1. ReSnS2Te2 (Pmn2_1, orthorhombic): r2SCAN+D3(BJ) V/N 24.7 A^3/atom
2. Nb5N6 (niobium nitride) (P6_3/mcm, hexagonal), -1.5% (0001) biaxial strain: r2SCAN lattice parameter along the a axis 5.131 Å, lattice parameter c 10.50 Å, volumetric mass density 7.611 g/cc, mean nearest-neighbour distance 2.138 Å, minimum distance from N to its nearest neighbors 2.126 Å, maximum first-shell bond length around nitrogen 2.181 Å; vs measured: unstrained Nb5N6 (P63/mcm): a = 5.193, c = 10.38 Å (diffraction)
3. TiCu3O4 (P2/m), at 1.5 GPa: SCAN largest atomic spin magnetic moment 0.648 Bohr magnetons
4. CdZnTe2 (R3m): Stillinger-Weber (force field) V/N 31.0 A^3/atom
5. Sr2HfPbO6 (strontium hafnium lead oxide) (I4/m, tetragonal): revPBE computed band gap Eg 2.24 eV
6. ScN (scandium nitride) (P6_3mc, hexagonal), with the lattice vectors of GaN: PBE lowest zone-centre optic mode frequency (negative when imaginary) 128.4 cm-1, mean clamped-ion dielectric constant 6.744, zero-frequency electronic refractive index (directional average) 2.597, signed birefringence (nε − nω) 0.054; vs measured: ScN (Fm-3m): electronic permittivity = 8.3 (film, spectroscopic ellipsometry); unstrained ScN (Fm-3m): refractive index = 2.46
7. ZrMoIr2Si2 (Pmc21), at 2 GPa: r2SCAN V/N 14.9 A^3/atom
8. In4PAsSb2 (P3m1, trigonal): PBEsol computed band gap Eg 0.00 eV
9. Hf3ZrTi2N6 (hafnium zirconium titanium nitride) (P-1, triclinic), -0.8% (001) biaxial strain: LDA N(E) within ~0.4 eV of EF 0.360 states/eV per atom
10. In3GaSbAs3 (Pmm2): PBEsol lowest zone-centre optic mode frequency (negative when imaginary) 39.63 cm-1
11. InBN2 (P-4m2, tetragonal): LAK computed band gap Eg 1.26 eV
12. ZrTi3Si8 (zirconium titanium silicide) (Pmm2, orthorhombic): SCAN (remark: doubtful: it includes the strain energy of another functional's geometry) formation energy -0.55 eV per atom
13. AlNbO4 (P-4m2), at 6 GPa: MACE-MPA-0 (machine-learned potential) V/N 9.9 A^3/atom
14. TiMg2GeO6 (R3, rhombohedral), -1% (0001) biaxial strain: rigid-ion Morse (force field) V/N 10.1 A^3/atom
15. InScAl2N4 (Pm), on the lattice of InGaAl2N4: mBJ computed band gap Eg 3.28 eV
16. Ge7Si (P3m1, trigonal): PET-OMat-S (machine-learned potential) V/N 23.4 A^3/atom
17. Ge3Si (P-6m2, hexagonal), +2% uniaxial deformation along [0001]: Tersoff (force field) strain energy Es 4.283 meV atom⁻¹, applied uniaxial stress (σ > 0 for tension) 3.092 GPa
18. Al3B5N8 (Cm, monoclinic): LDA formation energy -1.17 eV per atom
19. Hg2Cd5SeTe6 (Imm2, orthorhombic): Stillinger-Weber (force field) V/N 32.9 A^3/atom
20. SrMnSO2 (P4/mmm): LDA lattice parameter along the a axis 3.835 Å, lattice parameter c 4.534 Å, volumetric mass density 5.145 g/cc, mean nearest-neighbour distance 2.146 Å
21. EuTe (europium telluride) (Fm-3m, cubic), +1% uniaxial deformation along [111]: PBEsol average vF 1.554 10⁵ m/s, largest atomic spin magnetic moment 6.600 Bohr magnetons, strain energy Es 0.349 meV atom⁻¹, applied uniaxial stress (σ > 0 for tension) 0.423 GPa; vs measured: unstrained EuTe (NaCl type, Fm-3m): ordered moment = 6.94 μB (for Eu, extrapolated to 0 K)
22. GaAl5N6 (gallium aluminum nitride) (R3, rhombohedral): SevenNet-l3i5+D3(BJ) (machine-learned potential) (remark: without LO-TO splitting) highest phonon wavenumber at q = 0 (without LO–TO splitting) 733 cm-1
23. Hf-Zr-Ga compound Hf2Zr3Ga (P-6m2, hexagonal): LDA computed band gap Eg 0.00 eV
24. AuHgPbP2 (Cm): PBEsol+D3 N(E) within ~0.2 eV of EF 0.340 states/eV per atom
25. β-LiAl (Fd-3m), +3% uniaxial strain along [001], other dimensions held: PBE+D3(BJ) lowest zone-centre optic mode frequency (negative when imaginary) 274.9 cm-1
26. Pb3HfSn2O9 (Cmmm): PBE formation energy -1.76 eV per atom
27. W3SeO12 (Pmmm, orthorhombic): PBE V/N 13.4 A^3/atom
28. ScInN2 (R-3m), +2% biaxial strain in the (11-20) plane: PET-OMat-S (machine-learned potential) lowest zone-centre optic mode frequency (negative when imaginary) 108.4 cm-1
29. SnGeTe2 (C2/m, monoclinic), chemically ordered, C2/m: PBEsol computed band gap Eg 0.00 eV
30. WO3 (P4/nmm): PBEsol (remark: doubtful: it includes the strain energy of another functional's geometry) total-energy difference E − E_P4/ncc 0.790 meV atom⁻¹
31. GeBi2S2Te2 (R3m): LDA V/N 25.9 A^3/atom
32. Cd4SSeTe2 (Pm, monoclinic): Stillinger-Weber (force field) lowest zone-centre optic mode frequency (negative when imaginary) 60.16 cm-1